DFT results

NaCl-type rubidium bromide, neutral interstitial lithium atom (Li_{i}), cell size N_atoms = 32 by DFT-r2SCAN (remark: doubtful: the moment doesn't fit the electron count, so bands are partly filled on this k-mesh) -> calculated width of the largest electronic gap close to EF 4.743 eV, calculated HOMO-LUMO gap 0.000 eV [lab value: undoped RbBr (rocksalt, Fm-3m): band gap 7.4 eV]
SnGeO4 [Cmmm], neutral O vacancy (next to 2 Ge and 1 Sn), 24-atom cell by DFT-PBEsol -> calculated width of the largest electronic gap close to EF 1.650 eV, calculated HOMO-LUMO gap 1.650 eV
ceria (CeO2) [Fm-3m] by PBEsol0 -> calculated width of the largest electronic gap close to EF 4.201 eV, calculated HOMO-LUMO gap 4.201 eV [lab value: band gap 3.2 eV (approximate value)]
TiO2 [P6222], neutral O interstitial, 27-atom cell by DFT-r2SCAN -> calculated width of the largest electronic gap close to EF 3.002 eV, calculated HOMO-LUMO gap 3.002 eV [lab value: undoped TiO2 (phase not stated): band gap 3.0 eV (298 K)]
tetragonal Mg2CdZnO4 (magnesium cadmium zinc oxide) [P4/mmm], neutral oxygen vacancy (V_{O}) (next to 2 Cd and 4 Mg), cell size N_atoms = 32 by HSE06@PBE -> calculated width of the largest electronic gap close to EF 2.021 eV, calculated HOMO-LUMO gap 2.021 eV
PtS [P42/mmc], under -1% of biaxial strain in the (001) plane by HSE06@PBE -> calculated width of the largest electronic gap close to EF 1.510 eV, calculated HOMO-LUMO gap 1.510 eV [lab value: unstrained PtS (P42/mmc): optical gap 0.8 eV (298 K)]
Mo4SSe7 [P3m1] by GFN1-xTB (tight binding) (remark: doubtful: it relaxed to a cell whose proportions differ from the given one's by over 8%) -> calculated width of the largest electronic gap close to EF 0.553 eV, calculated HOMO-LUMO gap 0.553 eV
Al2B3N5 [R3m] by mBJ -> calculated width of the largest electronic gap close to EF 4.311 eV, calculated HOMO-LUMO gap 4.311 eV
LiMn2InTe4 [I-42m], neutral In-on-Mn antisite, 32-atom cell by HSEsol -> calculated width of the largest electronic gap close to EF 1.303 eV, M_tot per cell 4 μ_B, maximum site-projected spin moment 4.417 μ_B
trigonal InGa3Se3S [P3m1], neutral selenium vacancy (V_{Se}) (site 3 of 3), cell size N_atoms = 32 by HSE06@PBE -> calculated width of the largest electronic gap close to EF 0.592 eV, calculated HOMO-LUMO gap 0.592 eV
hexagonal Sr3SeTe2 [P-6m2] by DFT-r2SCAN -> calculated width of the largest electronic gap close to EF 2.309 eV, calculated HOMO-LUMO gap 2.309 eV
tetragonal SrBaH4 (strontium barium hydride) [P4/mmm] by DFT-PBEsol -> calculated width of the largest electronic gap close to EF 0.484 eV, calculated HOMO-LUMO gap 0.484 eV
orthorhombic SnPtS4 (tin platinum sulfide) [Imma], neutral sulfur-on-platinum antisite (S_{Pt}), cell size N_atoms = 24 by DFT-PBEsol -> calculated width of the largest electronic gap close to EF 0.708 eV, calculated HOMO-LUMO gap 0.708 eV
monoclinic GeSi3O8 [C2], antimony on the silicon site (Sb_{Si}) (site 1 of 2), 1 out of 12 by DFT-HSE06 -> calculated width of the largest electronic gap close to EF 2.349 eV, calculated HOMO-LUMO gap 2.129 eV, M_tot per cell 1 μ_B, maximum site-projected spin moment 0.203 μ_B
rhombohedral In3GaO6 (indium gallium oxide) [R3], zinc on the indium site (Zn_{In}) (site 3 of 3), 1 out of 12 by DFT (LDA) -> calculated width of the largest electronic gap close to EF 1.028 eV, calculated HOMO-LUMO gap 0.000 eV
AgInI4 [P2/m] by vdW-DF-cx -> calculated width of the largest electronic gap close to EF 1.536 eV, calculated HOMO-LUMO gap 0.427 eV
hexagonal MoWS4 (molybdenum tungsten sulfide) [P-6m2] by mBJ -> calculated width of the largest electronic gap close to EF 1.015 eV, calculated HOMO-LUMO gap 1.015 eV [lab value: MoWS4 (alloy, P63/mmc): band gap 1.4 eV (photoluminescence at ambient conditions)]
trigonal GeSi3 [P3m1], phosphorus on the germanium site (P_{Ge}), biaxial ε∥ = -1.5% on (0001), doping level 1/9 by DFT-PBE (remark: doubtful) -> calculated width of the largest electronic gap close to EF 0.353 eV, calculated HOMO-LUMO gap 0.000 eV
WMoS3Te, sheet by DFT-HSE06 -> calculated width of the largest electronic gap close to EF 2.017 eV, calculated HOMO-LUMO gap 2.017 eV
trigonal Na2PdC2 (sodium palladium carbide) [P-3m1], (0001) biaxial strain ε∥ = -1.2%, ordered-cell indexing by DFT-HSE06 -> calculated width of the largest electronic gap close to EF 1.561 eV, calculated HOMO-LUMO gap 1.561 eV [lab value: unstrained Na2PdC2 (P-3m1): smallest direct gap 2.09 eV (powder, diffuse reflectance)]
trigonal Sc3In2AlN6 (scandium indium aluminum nitride) [P3m1], neutral indium vacancy (V_{In}) (site 2 of 2), cell size N_atoms = 36 by DFT-HSE06 (remark: doubtful) -> calculated width of the largest electronic gap close to EF 0.885 eV
Mo2SSe3 [P3m1], neutral S interstitial, 24-atom cell by DFT (LDA) -> calculated width of the largest electronic gap close to EF 0.360 eV, calculated HOMO-LUMO gap 0.360 eV
AsPTe3, neutral tellurium-on-phosphorus antisite (Te_{P}) in a sheet, cell size N_atoms = 30 by DFT (LDA) -> calculated width of the largest electronic gap close to EF 0.475 eV, calculated HOMO-LUMO gap 0.000 eV
monoclinic H2CoO2 [C2/m] by HSEsol (remark: doubtful) -> calculated width of the largest electronic gap close to EF 3.629 eV
InGa2P3 [P3m1] by PBE+D3(BJ) -> calculated width of the largest electronic gap close to EF 1.009 eV, calculated HOMO-LUMO gap 1.009 eV
monoclinic Ag3In2BiO6 (silver indium bismuth oxide) [C2/m], aluminum on the indium site (Al_{In}), 1 out of 6 by DFT-PBEsol -> calculated width of the largest electronic gap close to EF 1.857 eV, calculated HOMO-LUMO gap 1.857 eV
hexagonal Ga2ScN3 (gallium scandium nitride) [P6_3mc], neutral interstitial fluorine atom (F_{i}), cell size N_atoms = 48 by DFT-PBEsol -> calculated width of the largest electronic gap close to EF 2.084 eV, calculated HOMO-LUMO gap 0.000 eV
BN [P-6m2], S substituting for N (site 1 of 2), 1 in 18 by DFT-r2SCAN -> calculated width of the largest electronic gap close to EF 3.871 eV, calculated HOMO-LUMO gap 0.000 eV [lab value: undoped BN (P-6m2): optical gap 6.04 eV (deep-UV cryogenic micro-photoluminescence of the exciton)]
trigonal GaAlPAs [P3m1], indium on the gallium site (In_{Ga}) (next to 3 As and 1 P), 1 out of 8 by HSE06@PBE -> calculated width of the largest electronic gap close to EF 1.757 eV, calculated HOMO-LUMO gap 1.757 eV
TiSiC2 [P63mc], P substituting for C (next to 1 Si and 3 Ti), 1 in 16 by DFT-PBE -> calculated width of the largest electronic gap close to EF 0.463 eV, calculated HOMO-LUMO gap 0.000 eV
Ga3Al2P2As3 [R3m], neutral H interstitial, 30-atom cell by DFT-PBE -> calculated width of the largest electronic gap close to EF 0.978 eV, calculated HOMO-LUMO gap 0.000 eV
SnSi4C5 [R3m], neutral H interstitial, 40-atom cell by GFN1-xTB (tight binding) -> calculated width of the largest electronic gap close to EF 0.887 eV, calculated HOMO-LUMO gap 0.000 eV